DFT-PBE run on monoclinic ordered GaAl₀.₅In₀.₅O₃ (Cm), zinc substitutional on gallium (4-fold site), 1 of 6 replaced finished: a-axis lattice constant = 12.77 angstrom, length of lattice vector b = 3.145 angstrom, c = 5.972 angstrom, average nearest-neighbor distance at the 4-coordinate dopant site = 1.933 angstrom, relative change in mean atomic volume = 0.738 %
DFT-PBE run on triclinic ordered LiBr₀.₇₅Cl₀.₂₅ (P1) finished: a-axis lattice constant = 9.427 angstrom, length of lattice vector b = 9.427 angstrom, c = 9.427 angstrom
DFT-PBE run on Mg3Sb2 (P-3m1) finished: a-axis lattice constant = 4.598 angstrom, c = 7.270 angstrom [expt.: a = 4.582, c = 7.243 Å (α, La2O3 type)]
DFT-PBE run on SiO2 (Pna21) finished: a-axis lattice constant = 5.134 angstrom, length of lattice vector b = 7.094 angstrom, c = 5.078 angstrom, D_calc = 2.158 g/cm^3, average distance from each atom to its closest neighbor = 1.636 angstrom, minimum atomic pair distance r_min = 1.636 angstrom [expt.: SiO2 (amorphous, fused quartz fiber): density = 2.2 g/cm³]
DFT-PBEsol run on SnGeSeTe (R3m), Sb substituting for Te, 1 in 7 finished: a-axis lattice constant = 4.165 angstrom, c = 20.66 angstrom, average nearest-neighbor distance at the 3-coordinate dopant site = 2.789 angstrom, relative change in mean atomic volume = -1.315 %
DFT-PBE run on tetragonal AgBS₂ (I4̄2d) finished: a-axis lattice constant = 5.490 angstrom, c = 8.693 angstrom
DFT-PBEsol run on indium arsenide finished: a-axis lattice constant = 6.087 angstrom [expt.: a = 6.058 Å (cubic)]
PBE+D3(BJ) run on trigonal ordered WSe₁.₅Te₀.₅ (P3̄m1) finished: a-axis lattice constant = 3.333 angstrom, c = 26.07 angstrom
DFT-PBE run on monoclinic ordered Cd₀.₂₅Zn₀.₇₅O (Cm), indium substitutional on zinc (site 5 of 6), 1 of 12 replaced finished: a-axis lattice constant = 12.45 angstrom, length of lattice vector b = 3.376 angstrom, c = 11.82 angstrom, average nearest-neighbor distance at the 4-coordinate dopant site = 2.112 angstrom, relative change in mean atomic volume = 2.207 %
DFT (r2SCAN) run on tetragonal Si₃C (P4̄m2), oxygen substitutional on carbon, 1 of 8 replaced finished: a-axis lattice constant = 3.474 angstrom, c = 4.926 angstrom, average nearest-neighbor distance at the 4-coordinate dopant site = 2.292 angstrom, relative change in mean atomic volume = 1.052 %
DFT (LDA) run on trigonal ScInAlN₃ (P3m1) finished: a-axis lattice constant = 3.099 angstrom, c = 7.553 angstrom
DFT-PBEsol run on HfWTe8 (P422) finished: a-axis lattice constant = 6.461 angstrom, c = 6.852 angstrom, D_calc = 8.030 g/cm^3, average distance from each atom to its closest neighbor = 2.832 angstrom, minimum atomic pair distance r_min = 2.821 angstrom
DFT-PBE run on rhombohedral Al4C3 (R-3m) finished: a-axis lattice constant = 3.354 angstrom, c = 25.12 angstrom, D_calc = 2.931 g/cm^3, average distance from each atom to its closest neighbor = 1.974 angstrom, minimum atomic pair distance r_min = 1.928 angstrom [expt.: a = 3.338, c = 24.989 Å (X-ray diffraction), density = 2.99 g/cm³ (hexagonal)]
DFT-PBEsol run on tetragonal TiCuAl₂ (P4/mmm) finished: a-axis lattice constant = 2.852 angstrom, c = 7.054 angstrom
DFT-PBEsol run on monoclinic In₂Ga₃AlN₆ (Cm), germanium substitutional on indium (site 2 of 2), 1 of 6 replaced finished: a-axis lattice constant = 12.07 angstrom, length of lattice vector b = 3.264 angstrom, c = 7.786 angstrom, average nearest-neighbor distance at the 4-coordinate dopant site = 1.907 angstrom, relative change in mean atomic volume = -1.063 %
DFT-PBE run on BaSrF4 (R-3m) finished: a-axis lattice constant = 4.297 angstrom, c = 21.03 angstrom